When BaIrBi2 (Cmcm) is calculated with optPBE-vdW (remark: doubtful: it includes the strain energy of another functional's geometry), the ΔEf is -0.42 eV/atom. When LiAg2PCl6 (R3) (under biaxial strain of -2% in the (0001) plane) is calculated with HSE06+D3, the calculated lowest direct bandgap is 4.416 eV, the ΔE vs. the undeformed cell is 1.492 meV atom⁻¹ and the average in-plane normal stress (+ tensile, − compressive) is -0.321 GPa. We ran SevenNet-l3i5 (machine-learned potential) on Na3Sc3Ga2N6 (P-6) (remark: without LO-TO splitting) and found that its highest Γ-point phonon frequency is 592 cm-1. When CCl3F3Si (C2/m) is measured, the volume is 21.24 Å³/atom (diffraction). We ran rVV10 on CCl3F3Si (C2/m) and found that its V/N is 20.2 Å³ per atom.